LDA run on bismuth sulfide Bi₂S₃ (P1̄), Ti substituting for Bi (site 2 of 3), 1-in-12 replacement (remark: doubtful: the moment doesn't fit the electron count, so bands are partly filled on this k-mesh) finished: net μ_spin per cell = 0.763 Bohr magnetons, largest single-site spin moment (m_max) = 0.507 Bohr magnetons
PBEsol run on TaCo₂Al intermetallic (Fm3̄m) finished: net μ_spin per cell = 15.39 Bohr magnetons, largest single-site spin moment (m_max) = 0.978 Bohr magnetons; vs experiment: ordered moment = 0.75 μB (for Co)